DFT results

1T-TaSe₂, +1% biaxial strain in the (0001) plane | rev-vdW-DF2 | average volume per atom: 22.1 Å³/atom; vs expt.: unstrained TaSe2 (P63/mmc): volume = 21.58 Å³/atom (diffraction)
ordered In₀.₅Ga₀.₅As₀.₅Sb₀.₅ in Pmm2, -0.75% biaxial strain in the (010) plane | DFT-LDA | E_strained − E_unstrained: 1.105 meV atom⁻¹ | mean in-plane stress (negative in compression): -0.860 GPa